DFT results

DFT (r2SCAN) predicts that As$_{2}$Cu$_{2}$NiO$_{7}$ in #15 has a net magnetic moment μ of 0.00 μB/atom.
DFT (PBEsol) predicts that CaCu5-type Co$_{5}$La (at 9 GPa) has a net magnetic moment μ of 1.08 μB/atom. When Co5La (CaCu5 type, P6/mmm) at ambient pressure is measured, the saturation moment per atom is 1.18 μB (4.2 K).
DFT (PBE) gives hollandite-type MnO$_{2}$ (spins ferromagnetic) a net magnetic moment μ of 1.00 μB/atom.
HSEsol gives gamma-LiO$_{5}$V$_{2}$ a net magnetic moment μ of 0.12 μB/atom.
revPBE gives fcc Co a net magnetic moment μ of 1.70 μB/atom. As measured, it has a saturation moment per atom of 1.753 μB (fcc, 0 K).
PBE+U gives triclinic CoO$_{6}$V$_{2}$ a net magnetic moment μ of 0.11 μB/atom. When it is measured, the saturation moment per atom is 0.3222 μB (powder, in a saturating field, 2 K, magnetisation isotherm).
DFT (LDA) gives CrMnTe$_{2}$ in #58 (-0.75% biaxial strain in the (001) plane) a net magnetic moment μ of 0.00 μB/atom.
DFT (PBEsol) gives CaFe2O4 in Cmcm a net magnetic moment μ of 1.04 μB/atom.
DFT (PBEsol) predicts that FeMnNiPt in #123 has a net magnetic moment μ of 1.75 μB/atom.
DFT (PBE) gives BiCaFeO$_{6}$Pb in #216 (on the lattice of PbCaFeNbO6) a net magnetic moment μ of 0.29 μB/atom.
DFT (r2SCAN) gives Ag$_{2}$F$_{7}$FeSc in #74 a net magnetic moment μ of 0.00 μB/atom.
DFT (PBEsol) gives CoCu$_{2}$ in #139 (-1% biaxial strain in the (110) plane) a net magnetic moment μ of 0.53 μB/atom.
DFT (PBEsol) predicts that LaFeO3 in Pm-3m has a net magnetic moment μ of 0.54 μB/atom. Measurements on LaFeO3 (orthorhombic perovskite, Pnma) find a saturation moment per atom of 0.0088 μB (single crystal, in a saturating field, weak ferromagnetic moment of canted antiferromagnet, bulk).
PBE+U predicts that Ba$_{2}$CoF$_{9}$Ga in #4 has a net magnetic moment μ of 0.23 μB/atom.
RPBE predicts that γ′-Ni3Al in Pm-3m has a net magnetic moment μ of 0.19 μB/atom. When it is measured, the saturation moment per atom is 0.0575 μB (L12).
DFT (r2SCAN) gives H$_{2}$PbSnV$_{2}$ in #25 a net magnetic moment μ of 0.58 μB/atom.
WC gives Co$_{3}$Fe in #47 a net magnetic moment μ of 1.81 μB/atom.
DFT (r2SCAN) predicts that spinel O$_{4}$V$_{3}$ (remark: not the ground state) has a net magnetic moment μ of 0.43 μB/atom.
PBE+U gives As$_{2}$NaO$_{7}$V in #5 a net magnetic moment μ of 0.18 μB/atom.
r²SCAN+rVV10 predicts that PtCoAl in P3m1 has a net magnetic moment μ of 0.48 μB/atom.
PW91 gives Ni in #225 a net magnetic moment μ of 0.61 μB/atom. Experimentally, it has a saturation moment per atom of 0.6 μB (bulk).
DFT (PBE) predicts that Ba2TiMnO6 in P4/mmm (remark: not the ground state) has a net magnetic moment μ of 0.30 μB/atom.
DFT (PBE) predicts that Fe2Cu5Al in Pbam has a net magnetic moment μ of 0.00 μB/atom.
DFT (PBE) gives N$_{3}$Nb$_{2}$V in #71 (at 4.5 GPa) a net magnetic moment μ of 0.16 μB/atom.
optB88-vdW gives NiCu in P4/nmm a net magnetic moment μ of 0.19 μB/atom.
DFT (PBEsol) predicts that Fe$_{2}$PdPt in #123 has a net magnetic moment μ of 1.62 μB/atom.
DFT (PBE) gives Ru4GeSn in P-6m2 a net magnetic moment μ of 0.23 μB/atom.
DFT (PBE) gives CaNi2Cd3 in Cmcm a net magnetic moment μ of 0.00 μB/atom.
DFT (LDA) predicts that CoFe$_{4}$Mn$_{2}$Ni in #160 has a net magnetic moment μ of 1.35 μB/atom.
DFT (PBE) gives Fe$_{2}$LaO$_{6}$Sr in #155 a net magnetic moment μ of 0.66 μB/atom.
DFT (r2SCAN) predicts that BaNiAl₄O₈ in Imm2, No. 44 has a net magnetic moment μ of 0.14 μB/atom.
DFT (PBEsol) predicts that siderite (CFeO$_{3}$) in #167 has a net magnetic moment μ of 0.80 μB/atom.